With DFT (PBE), we obtain for zinc-blende GaAs (F-43m) (remark: without LO-TO splitting) a highest Γ-point phonon frequency of 252 1/cm. As measured, it has a highest zone-centre phonon of 267.5 cm⁻¹ (zone-centre TO phonon).
With revPBE, we obtain for Hg3SSeTe (P3m1, No. 156) (-0.8% biaxial strain in the (0001) plane) a strain-induced change in total energy of 0.924 meV per atom and an average in-plane stress (tensile positive) of -0.606 GPa.
Calculations on Na2O4S-V (+3% uniaxial strain along [100], other dimensions held) with WC yield a computed E_gap of 5.30 eV.
With DFT-LDA, we obtain for BN (P63/mmc, No. 194) an E_form of -1.76 eV per atom. When it is measured, the formation enthalpy is -59.97 kcal/mol (hexagonal, 298 K, fluorine combustion calorimetry).
Calculations on C2SiZr (Cm, No. 8) with DFT (PBE) yield a unit-cell parameter a of 27.21 Å, a unit-cell parameter b of 3.249 Å, a c lattice constant of 5.562 Å, a density of 4.840 g/cm3, an average nearest-neighbor distance of 1.993 Å and a conventional unit cell angle β of 90.17 degrees.
With PBE+D3(BJ), we obtain for PtSTe (Cm) (Pm order with 50% unlike pairs) a density of 9.740 g/cm3 and an average nearest-neighbor distance of 2.544 Å.
Calculations on Ti2TaAl3 (Pmmm) (+2% biaxial strain in the (100) plane) with DFT (PBE) yield a DOS near EF (about ±0.2 eV) of 0.666 states/eV per atom, a strain-induced change in total energy of 11.39 meV per atom and an average in-plane stress (tensile positive) of 5.025 GPa.
With DFT (PBEsol), we obtain for B2 AlCo (Pm-3m, No. 221) a DOS near EF (about ±0.2 eV) of 0.449 states/eV per atom and an average Fermi velocity of 3.089 10⁵ m/s.
With DFT-LDA, we obtain for Al3Ga3Ni2Pt2 (Pm, No. 6) (+3% biaxial strain in the (001) plane, other dimensions held) a DOS near EF (about ±0.2 eV) of 0.241 states/eV per atom.
Calculations on AlN (Fm-3m, No. 225) (+1.6% biaxial strain in the (111) plane, other dimensions held) with PBE+D4 yield a strain-induced change in total energy of 9.334 meV per atom and an average in-plane stress (tensile positive) of 11.00 GPa.
With HSE03, we obtain for macedonite (O3PbTi) a computed minimum direct band gap of 3.714 eV.
With PET-OMat-S (machine-learned potential), we obtain for zinc-blende CdTe (F-43m, No. 216) a longitudinal sound velocity vl (polycrystalline) of 3.057 km s⁻¹, a polycrystalline transverse sound velocity of 1.525 km s⁻¹ and a Debye characteristic temperature from elastic data of 153.7 K. In experiments on CdTe (F-43m), the longitudinal speed of sound is 3.08 km/s, the transverse speed of sound is 1.7 km/s (zincblende, 300 K) and the Debye temperature is 160 K (calorimetric, limit T to 0 K).
Calculations on Ge4S3Se (R-3m) with PET-MAD-S 1.6 (machine-learned potential) yield a bulk elastic modulus of 57 GPa.
With vdW-DF-cx, we obtain for Bi4CdGa4Ni (C222, No. 21) (at 3 GPa) a computed E_gap of 0.00 eV.
With DFT (PBE), we obtain for SeTe2Zn3 (P63mc, No. 186) a computed E_gap of 0.53 eV.
Calculations on Sn2GeSi (P21/m) with DFT-LDA (remark: without LO-TO splitting) yield a highest Γ-point phonon frequency of 375 1/cm.
With rev-vdW-DF2, we obtain for B2NAs (P-6m2) an average volume per atom of 13.4 Å^3/atom.
With PET-OMAD-S (machine-learned potential), we obtain for CdHg2Te3 (Cm, No. 8) an average volume per atom of 34.5 Å^3/atom.
Calculations on a two-dimensional (2D) nanosheet of GaI3 (on the lattice of InI3) with DFT (PBEsol) (remark: without LO-TO splitting) yield a highest Γ-point phonon frequency of 208 1/cm.
With SevenNet-0 (machine-learned potential), we obtain for AgAs2MnSr (I-4m2, No. 119) an average volume per atom of 22.8 Å^3/atom.
With DFT (PBE), we obtain for C2CoMnO6 (R-3, No. 148) (-2.25% biaxial strain in the (0001) plane, other dimensions held) a max. atomic spin moment ms of 4.432 Bohr magnetons, a strain-induced change in total energy of 10.85 meV per atom and an average in-plane stress (tensile positive) of -7.495 GPa.
With PET-OMAD-S (machine-learned potential), we obtain for Pt2Mo-type VNi2 (Immm) (+4.5% uniaxial strain along [100], other dimensions held) a strain-induced change in total energy of 20.27 meV per atom and a uniaxial stress (+ tensile, − compressive) of 12.06 GPa.
With DFT (PBEsol), we obtain for F3Pd4S5 (Imm2, No. 44) (at 3 GPa) a DOS near EF (about ±0.4 eV) of 0.670 states/eV per atom.
With rev-vdW-DF2, we obtain for BiMnS3 (C2/m) (+2.25% biaxial strain in the (010) plane) an average volume per atom of 22.2 Å^3/atom.
Calculations on Zr3Nb3C4 (P-3m1) (at 5 GPa) with DFT (PBEsol) yield an average volume per atom of 13.8 Å^3/atom.
Calculations on Al2CoMn (P4/mmm, No. 123) with PW91 yield a net spin moment of 0.55 Bohr magnetons per atom.
With DFT (r2SCAN), we obtain for InN2Sc (P4/mmm, No. 123) an elastic stiffness c33 of 317.0 GPa and an elastic stiffness c44 of 141.2 GPa.
Calculations on perovskite FeO3Sr (spins ferromagnetic) with DFT (PBE) yield a net spin moment of 0.69 Bohr magnetons per atom. Experimentally, FeO3Sr (Pm-3m) has a saturation moment per atom of 0.7 μB (in a saturating field, 4 K, pulsed-field magnetization along [111]).
With rigid-ion Morse (force field), we obtain for ilmenite-type GeO3Zn (at 4.5 GPa) an average volume per atom of 9.5 Å^3/atom.
Calculations on Al3CoCu3 (R3m, No. 160) (+2.4% biaxial strain in the (0001) plane) with DFT (PBEsol) yield an average volume per atom of 13.1 Å^3/atom.
Calculations on AlBN2 (P-6m2) with rev-vdW-DF2 yield an average volume per atom of 11.2 Å^3/atom.
With DFT (r2SCAN), we obtain for TaMnB4 (Pmmm) a DOS near EF (about ±0.4 eV) of 0.298 states/eV per atom and a max. atomic spin moment ms of 3.154 Bohr magnetons.